GFN1-xTB (tight binding) run on CGe [P3m1, #156], at 10 GPa finished: softest optical mode frequency at q = 0 (negative if unstable) = 87.09 1/cm
PET-MAD-S 1.6 (machine-learned potential) run on CaC2-type C₂Y finished: average volume per atom = 14.0 Å^3/atom; vs experiment: volume 13.95 Å³/atom (diffraction)
rVV10 run on C₈H₇SbTe₂ [P2₁, #4], -1% biaxial strain in the (001) plane finished: strain energy Es = 0.360 meV atom⁻¹, average in-plane normal stress (+ tensile, − compressive) = -0.408 GPa
PET-OMat-S (machine-learned potential) run on As₃Cl₃S₂Se [P1, #1], P1 order with 33% unlike pairs (remark: doubtful: it includes the strain energy of another functional's geometry) finished: formation energy = -0.35 eV atom⁻¹
GGA-PBEsol run on NaBiAg2Cl6 [R3], at 6 GPa (remark: doubtful) finished: hole effective mass (harmonic mean over directions) = 3.500 m0
AM05 run on Co₃CuNb₂ [R-3m, #166] finished: density of states N(E) averaged over approximately EF ± 0.2 eV = 1.394 states/eV per atom
TPSS run on C₁₀H₂₄Cu₂N₄O₈ [P-1, #2], at 2 GPa (remark: not the ground state) finished: maximum site-projected spin moment = 0.000 Bohr magnetons
GGA-PBEsol run on Cu2CdGeTe4 [I-4] finished: average volume per atom = 28.1 Å^3/atom